Computed values

GGA-PBEsol run on cubic zirconia in Fm-3m finished: bulk elastic modulus = 254 GPa; vs measured: ZrO2 (cubic, Fm-3m): bulk modulus 239 GPa (film, nanostructure, nanocrystalline, 5-10 nm grains, stabilizer-free, derived from indentation, nanoindentation)
HSE06 hybrid DFT run on AgMnS2 in P63/mmc (remark: doubtful: it includes the strain energy of another functional's geometry) finished: formation energy = -0.28 eV atom⁻¹
r²SCAN+rVV10 run on Cu2CrSe4 in Ama2 (remark: doubtful: it includes the strain energy of another functional's geometry) finished: formation energy = -0.18 eV atom⁻¹
r2SCAN meta-GGA run on VFe4AlSi2 in R3m, R3m order with 50% unlike pairs finished: calculated bandgap = 0.51 eV
HISS run on CoAu2CuSn4 in P3m1 finished: calculated bandgap = 0.00 eV
r2SCAN meta-GGA run on CoSc2O in R-3m, -3% uniaxial strain along [0001] finished: calculated bandgap = 0.00 eV
HSE06+D3(BJ) run on carbon tetrabromide phase II, at 6 GPa finished: lowest q = 0 optical phonon frequency ν_opt (minus sign if imaginary) = 27.20 cm^-1
GGA-PBEsol run on BeMg2SeTe2 in Imm2, +1.2% biaxial strain in the (010) plane finished: calculated smallest valence-to-conduction band gap at the same k-point = 1.687 eV
HSE06 hybrid DFT run on AlN (aluminum nitride) in F-43m, at 3 GPa finished: calculated smallest valence-to-conduction band gap at the same k-point = 5.731 eV; vs measured: AlN (F-43m): smallest direct gap 5.93 eV (film, spectroscopic ellipsometry)
mBEEF run on Hf2MnPt9 in P4/mmm, spins ferromagnetic (remark: doubtful: it includes the strain energy of another functional's geometry) finished: formation energy = -1.00 eV atom⁻¹
GGA-PBEsol run on Cr2N (dichromium nitride) in P42/mnm finished: formation energy = -0.46 eV atom⁻¹; vs measured: Cr2N (hexagonal close-packed, N superlattice, P-31m): formation enthalpy -31 kcal/mol, or -0.448 eV/atom (298 K)
HISS run on Pd4Ni in I4/mmm finished: D(E) averaged from about 0.2 eV below to about 0.2 eV above EF = 0.372 states/eV per atom, spin polarisation near the Fermi level = -55.09 %, max. atomic spin moment ms = 1.452 μ_B
HSE06 hybrid DFT run on MgZrCoRh in P-42m finished: formation energy = -0.43 eV atom⁻¹
GGA-PBEsol run on BaSiBr6 in Fm-3m finished: calculated bandgap = 1.50 eV
MACE-MPA-0 (machine-learned potential) run on Ca4TaNbO9 in P3c1 finished: G_VRH = 47.76 GPa, E_VRH = 125.1 GPa, elastic constant C11 = 198.0 GPa, elastic constant C12 = 97.62 GPa, elastic constant C13 = 57.76 GPa, elastic constant C33 = 173.0 GPa
DFT-LDA run on monoclinic BaBiO3 in C2/m finished: mean atomic volume = 16.3 Å3/atom; vs measured: volume 16.42 Å³/atom (diffraction)
r²SCAN+D3(BJ) run on C14H10N4O4 in P-1, at 1.5 GPa finished: electron effective mass = 2.96 m₀
PBEsol+D3(BJ) run on Cu2HgSnTe4 in I-42m (remark: doubtful: it includes the strain energy of another functional's geometry) finished: formation energy = -0.03 eV atom⁻¹
mBEEF run on C7H8N4Te in P21, -1% biaxial strain in the (010) plane (remark: doubtful) finished: electron effective mass = 5.40 m₀
r2SCAN meta-GGA run on SrGe2Te3 in P-3m1 finished: harmonic average of the effective mass of holes over crystal directions = 0.390 m₀, G_VRH = 32.09 GPa, E_VRH = 77.72 GPa, elastic constant C11 = 82.76 GPa, elastic constant C12 = 16.09 GPa
PET-OMat-S (machine-learned potential) run on MgPbBi2 in P4/mmm finished: formation energy = 0.00 eV atom⁻¹
PET-OMat-S (machine-learned potential) run on HfTiSiGe in P21/m finished: formation energy = -0.70 eV atom⁻¹
SevenNet-0+D3(BJ) (machine-learned potential) run on Sr2SeI2 in R-3m finished: elastic constant C44 = 5.58 GPa, Poisson's ratio from the Hill-averaged bulk and shear moduli = 0.310
DFT-LDA run on Hg4Zn2S3Te3 in P3m1, at 3 GPa finished: calculated bandgap = 0.00 eV